Simulation summary

Q: What does Tersoff (force field) give for GeSi5 (Imm2) (remark: without LO-TO splitting)?
A: The highest-frequency Γ mode without LO–TO splitting is 531 cm^-1.

Task: estimate the GFN1-xTB (tight binding) result for CuPt-ordered GaP0.5As0.5 (R3m) (remark: without LO-TO splitting).
Answer: highest-frequency Γ mode without LO–TO splitting 304 cm^-1

Task: estimate the PET-OMAD-S (machine-learned potential) result for ordered GeTe0.25Se0.75 (R3m) (P = 4 GPa) (remark: without LO-TO splitting).
Answer: highest-frequency Γ mode without LO–TO splitting 163 cm^-1

Q: What does LDA give for alpha-MoB2 (P6/mmm) (+2.25% shear deformation between [0001] and [11-20]) (remark: doubtful: differences from other cells or methods may come from unequal k-meshes, smearings or other settings; without LO-TO splitting)?
A: The highest-frequency Γ mode without LO–TO splitting is 860 cm^-1.

Q: What does PBEsol give for a 2D sheet of MoSSe (strained -3% along both in-plane axes) (remark: without LO-TO splitting)?
A: The highest-frequency Γ mode without LO–TO splitting is 438 cm^-1.

Task: estimate the PBEsol result for ordered Mg0.25Zn0.75S (P3m1) (remark: without LO-TO splitting).
Answer: highest-frequency Γ mode without LO–TO splitting 389 cm^-1

Q: What does PBEsol give for Mg4SeTe3 (P3m1) (remark: without LO-TO splitting)?
A: The highest-frequency Γ mode without LO–TO splitting is 301 cm^-1.

Task: estimate the PBE result for KLiBi2O6 (R3m) (remark: without LO-TO splitting).
Answer: highest-frequency Γ mode without LO–TO splitting 563 cm^-1

Q: What does PET-MAD-S 1.6 (machine-learned potential) give for ZnCd5Se5Te (Cm) (remark: without LO-TO splitting)?
A: The highest-frequency Γ mode without LO–TO splitting is 205 cm^-1.

Task: estimate the PBEsol result for IrPt (R-3m) (+3% (10-10) biaxial strain, out-of-plane dimension fixed) (remark: without LO-TO splitting).
Answer: highest-frequency Γ mode without LO–TO splitting 166 cm^-1

Task: estimate the PBE result for CaCuO2 (P4/mmm) (remark: without LO-TO splitting).
Answer: highest-frequency Γ mode without LO–TO splitting 577 cm^-1
In experiments on CaCuO2 (infinite-layer, P4/mmm), the highest zone-centre phonon is 573 cm⁻¹ (film, 300 K, infrared reflectivity).

Q: What does PET-OMat-S (machine-learned potential) give for WC-type NbN (P = 4 GPa) (remark: without LO-TO splitting)?
A: The highest-frequency Γ mode without LO–TO splitting is 545 cm^-1.

Q: What does SevenNet-l3i5 (machine-learned potential) give for MnFePt6 (P4/mmm) (remark: without LO-TO splitting)?
A: The highest-frequency Γ mode without LO–TO splitting is 197 cm^-1.

Task: estimate the PET-OMAD-S+D3(BJ) (machine-learned potential) result for LiAlSi2N4 (I-4) (remark: without LO-TO splitting).
Answer: highest-frequency Γ mode without LO–TO splitting 872 cm^-1

Q: What does PBE give for Al3PAs2 (I-4m2) (uniaxial strain ∥ [100]: -0.75%) (remark: without LO-TO splitting)?
A: The highest-frequency Γ mode without LO–TO splitting is 419 cm^-1.

Task: estimate the PBEsol result for ferroelectric orthorhombic HfO2 (uniaxial strain ∥ [100]: +0.8%) (remark: without LO-TO splitting).
Answer: highest-frequency Γ mode without LO–TO splitting 724 cm^-1
When unstrained HfO2 (P21/c) is measured, the highest zone-centre phonon is 773 cm⁻¹ (Raman scattering).